First-principles data

In the lab, TbVO4 (I41/amd) shows a bulk modulus of 122 GPa (zircon, powder, 300 K, high-pressure synchrotron XRD). r²SCAN predicts that terbium vanadate in I41/amd has a bulk modulus of 143 GPa.
r²SCAN+SOC gives Ba4SeCl6 in Imm2 a valence spin splitting of 19 meV, a valence spin splitting coefficient α of 0.21 eV Å and a conduction spin splitting of 0.00 meV.